Calculations on MgY2N (P63/mmc) with DFT (r2SCAN) yield an atomic volume of 22.1 A^3/atom.
Calculations on InTaO4 (indium tantalate) (I41md) with DFT (r2SCAN) yield an atomic volume of 12.3 A^3/atom. In the lab, InTaO4 (P2/c) shows a volume of 11.98 Å³/atom (diffraction).
Calculations on FeZrGe2 (P4/nmm) with DFT (r2SCAN) yield an atomic volume of 16.7 A^3/atom.
With DFT (r2SCAN), we obtain for V4GeC2S (P-6m2) an atomic volume of 11.5 A^3/atom.